crystal & space group & system & method & remark & result & lab value \\
\hline
Ni2In-type Mn2Sn & P63/mmc & - & PBEsol & - & atomic volume 15 A^3/atom & volume = 15.48 Å³/atom (diffraction) \\
InScN2 (indium scandium nitride) & P3m1 & uniaxially strained by -2% along [1-100] & PBEsol & - & atomic volume 15 A^3/atom & - \\
NaGaS2 (sodium gallium sulfide) & P-6m2 & - & PBE+rVV10L & doubtful: it includes the strain energy of another functional's geometry & E_f -0.2 eV/atom & - \\
BaTi2SnO6 (barium titanium tin oxide) & R32 & 6 GPa & PBEsol & - & calculated min. direct gap 1.415 eV & - \\
Ge2Si2WZr3 & Pm & - & PBEsol & - & E_f -0.6 eV/atom & - \\
Pb4Se3Te & P4mm & - & rev-vdW-DF2 & - & conduction-band effective mass 0.25 m_0 & - \\
HfS2Se2Zr & Pm & uniaxially strained by +2.4% along [010] & LDA & - & calculated VBM–CBM gap 0.3 eV & - \\
In8Se5S3 & P3m1 & - & MACE-MPA-0+D3(BJ) (machine-learned potential) & without LO-TO splitting & highest optical phonon frequency at Γ 286 cm⁻¹ & - \\
MnFe2Pd4Ni5 & Pmmm & - & PET-OMat-S (machine-learned potential) & - & E_f -0.1 eV/atom & - \\
Ge6N8Sr & Imm2 & - & PBE & - & harmonic mean of the directional hole effective masses 1.317 m_0 & - \\
zincblende aluminum arsenide & - & uniaxially strained by +1.5% along [111] & GFN1-xTB (tight binding) & - & minimum optical phonon frequency ω_min at the Γ point (imaginary modes negative) 329.3 cm⁻¹ & - \\
InGa3O6 (indium gallium oxide) & Cm & - & PBEsol & - & mass density 5.986 g/cm^3; mean nearest-neighbour (NN) spacing 1.881 Å; unit-cell parameter a 11.46 Å; b-axis length 3.175 Å; lattice parameter c 6.749 Å; lattice angle β of the conventional cell 108.5 degrees & - \\
AuFeTe2 (gold iron telluride) & Cm & uniaxially strained by +3% along [100] & PBEsol & - & unit-cell parameter a 7.498 Å; b-axis length 4.233 Å; lattice parameter c 7.232 Å; mass density 7.805 g/cm^3; mean nearest-neighbour (NN) spacing 2.541 Å; shortest center-to-vertex distance in the Fe coordination polyhedron 2.475 Å & - \\
rutile magnesium fluoride & - & uniaxially strained by +1.6% along [110] & PBE & without LO-TO splitting & highest optical phonon frequency at Γ 485 cm⁻¹ & unstrained MgF2 (P42/mnm): highest zone-centre phonon = 515 cm⁻¹ (polarized Raman scattering at room temperature) \\
SSeZr & - & two-dimensional (2D) nanosheet, in-plane εxx = εyy = +1.5% & r2SCAN & doubtful & ionization energy 6.3 eV & - \\
zirconium nitride & P6_3/mmc & (0001)-plane biaxial strain: +0.8% & PBEsol & - & minimum optical phonon frequency ω_min at the Γ point (imaginary modes negative) 175.4 cm⁻¹ & - \\
Mg2Pb4S5Se & P3m1 & - & HSE06@PBE & - & calculated VBM–CBM gap 1.9 eV & - \\
KLaNb2O6 & P4/mmm & - & PBEsol & - & E_f -2.8 eV/atom & - \\
WTi3Si3Ge & Pm & +2.4% biaxial strain in the (001) plane & r2SCAN & - & atomic volume 15 A^3/atom & - \\
Sr2TiNbO6 (strontium titanium niobium oxide) & P4/mmm & uniaxially strained by +1.6% along [110] & r2SCAN & - & density of states within about 0.2 eV of the Fermi energy 0.201 states/eV per atom; strain energy 2.376 meV/atom; stress along the uniaxial loading direction (positive for tension) 3.993 GPa & - \\
LiAuBr2 (lithium gold bromide) & R-3m & - & SCAN & doubtful: it includes the strain energy of another functional's geometry & E_f -0.8 eV/atom & - \\
HfN4Si2 & Cc & 2 GPa & PBEsol & - & atomic volume 10 A^3/atom & - \\
InSi & Pm-3m & - & LDA & - & density of states within about 0.2 eV of the Fermi energy 0.509 states/eV per atom; average vF 13.16 10⁵ m/s & - \\
W-Ta-Ir-Co compound WTaIr2Co4 & Amm2 & - & PW91 & - & calculated VBM–CBM gap 0.0 eV & - \\